Simulation summary

Crystal	Symmetry	Case	Theory	Remark	Top optical phonon [cm⁻¹]	expt.
InAlNSb	R3m	-	DFT (LDA)	without LO-TO splitting	673	-
Na2CO3	C2/m	+3% strain along [001], no Poisson relaxation	DFT-PBEsol	without LO-TO splitting	1428	Na2CO3 (C2/m): highest zone-centre phonon 1425 cm⁻¹ (film, 80 K, infrared absorption)
Ba2BiTaO6	Pmm2	+4.5% biaxial strain in the (100) plane, other dimensions held	DFT-PBE	without LO-TO splitting	749	-
Ag-Al compound AgAl3	P4/mmm	-	DFT-PBE	without LO-TO splitting	278	-
Y2TaSbO8	Cm	-	MACE-MPA-0 (machine-learned potential)	without LO-TO splitting	839	-
rock-salt VC	Fm-3m	-	optB86b-vdW	without LO-TO splitting	556	-
rock-salt PbS	-	biaxially strained by +1.5% in the (001) plane	DFT-r2SCAN	without LO-TO splitting	42	unstrained PbS (Fm-3m): highest zone-centre phonon 65 cm⁻¹ (at 300 K)
perovskite KNiF3	-	biaxially strained by +1.6% in the (001) plane	RPBE	doubtful; without LO-TO splitting	393	unstrained KNiF3 (cubic perovskite, Pm-3m): highest zone-centre phonon 458 cm⁻¹ (highest of three infrared-active f1u modes, infrared absorption)